r2SCAN predicts that L12 Fe₃Ni has a density of states within about 0.4 eV of the Fermi level of 0.847 states/eV per atom, a spin polarisation near the Fermi level of -69.03 % and a largest spin moment on one atom of 2.771 μB. Experiment gives Au (Fm-3m) a shear modulus of 28.5 GPa (polycrystal, hard-drawn), a Young's modulus of 80 GPa (fcc, 298 K), a C11 of 186 GPa (fcc), a C12 of 161 GPa and a C44 of 40 GPa (single crystal). r2SCAN+rVV10 predicts that cubic Au (gold) (Fm3̄m, no. 225) has a density of states within about 0.4 eV of the Fermi level of 0.286 states/eV per atom, a shear modulus (Hill average) of 21.99 GPa, a Young's modulus (Hill average) of 63.23 GPa, an elastic constant C11 of 185.3 GPa, an elastic constant C12 of 160.1 GPa and an elastic constant C44 of 31.93 GPa. rVV10 gives hexagonal SbNbS₄ (P6̄m2, no. 187) a density of states within about 0.4 eV of the Fermi level of 0.595 states/eV per atom. PBEsol gives monoclinic Zr₂Nb₃C₂N₃ (Cm, no. 8) a density of states within about 0.4 eV of the Fermi level of 0.335 states/eV per atom. PBE predicts that rhombohedral CuInSnGeO₆ (R3, no. 146) has a density of states within about 0.4 eV of the Fermi level of 0.151 states/eV per atom and an energy of mixing from CuInSn2O6 and CuInGe2O6 in the R3 structure of 34.83 meV/atom. PBEsol predicts that Pt on the Ni site in rhombohedral RuNi (R3̄m, no. 166) (under -0.8% of biaxial strain in the (0001) plane ({111} on the underlying cubic axes), 25% Pt) has a density of states within about 0.4 eV of the Fermi level of 1.341 states/eV per atom. rev-vdW-DF2 gives tetragonal CuCo₂S₄ (copper cobalt sulfide) (I4₁/amd, no. 141) a density of states within about 0.4 eV of the Fermi level of 0.456 states/eV per atom. PBE predicts that tetragonal Au₄PbBi (I4̄m2, no. 119) (under -0.8% of biaxial strain in the (001) plane) has a density of states within about 0.4 eV of the Fermi level of 0.337 states/eV per atom. PBE gives C on the N site (next to 6 W) in hexagonal TaW₂N₃ (P6̄m2, no. 187) (1 in 12) a density of states within about 0.4 eV of the Fermi level of 0.422 states/eV per atom. PBE gives hexagonal TaMoS₂Te₂ (P6̄m2, no. 187) (remark: doubtful) a density of states within about 0.4 eV of the Fermi level of 0.484 states/eV per atom. optB88-vdW gives neutral Ga on the Al site (site 1 of 3) in trigonal GaAlNAs (P3m1, no. 156) (36-atom cell) a density of states within about 0.4 eV of the Fermi level of 0.165 states/eV per atom. PBEsol gives O on the N site (next to 3 Hf and 3 Zr) in trigonal HfZr₂N₃ (P3̄m1, no. 164) (1 in 12) a density of states within about 0.4 eV of the Fermi level of 0.329 states/eV per atom.